Calculated properties

Br2Cl2MgRb2(100) surface [I4/mmm, #139], 5.0 Å film | HSE06 | theoretical direct band gap: 5.376 eV
In2GaAl2As5 [C2] | r2SCAN+rVV10 | theoretical direct band gap: 1.199 eV
MgS3Zn2(100) surface [Cmc2_1, #36], 17.4 Å film | GGA-PBEsol | theoretical direct band gap: 2.760 eV
GaAs (gallium arsenide) [P4_2/mnm, #136], (100) surface, 17.3 Å film | GGA-PBEsol | theoretical direct band gap: 0.894 eV [measured: bulk GaAs (F-43m): band gap = 1.4 eV (300 K)]
Cu2GaInSe2Te2(100) surface [C2, #5], 5.9 Å film | HISS+SOC | theoretical direct band gap: 1.940 eV
BaHfS3 (barium hafnium sulfide) [R-3c, #167], (10-10) surface, 6.1 Å film | GGA-PBEsol | theoretical direct band gap: 1.733 eV
Br3InSn(11-20) surface [R3c, #161], 11.9 Å film | HISS (remark: doubtful: the cells may differ in a second way, such as a distortion that only some of them made, so their differences needn't come from the stated change) | theoretical direct band gap: 3.184 eV
Cd3Te5Zn2(010) surface [Cm, #8], 8.9 Å film | HSE06 | theoretical direct band gap: 2.347 eV [measured: Zn0.40Cd0.60Te (alloy, F-43m): band gap = 1.84 eV (film, 4.5 K, exciton photoluminescence plus binding energy)]
AsCsH(010) surface [C2/m, #12], 8.5 Å film | GGA-PBEsol (remark: doubtful: the gap is so narrow that the bands may be crossed or inverted) | theoretical direct band gap: 0.204 eV
RbSb(001) surface [P2_12_12_1, #19], 6.4 Å film | HSE06 | theoretical direct band gap: 1.404 eV [measured: bulk RbSb (P212121): band gap = 0.88 eV]
Cd2HgTe3, (010) film, about 14 Å thick ({110} on the underlying cubic axes) | HSE06 | theoretical direct band gap: 1.599 eV
Pb3SeSn2Te4 [Imm2, #44] | HISS | theoretical direct band gap: 0.644 eV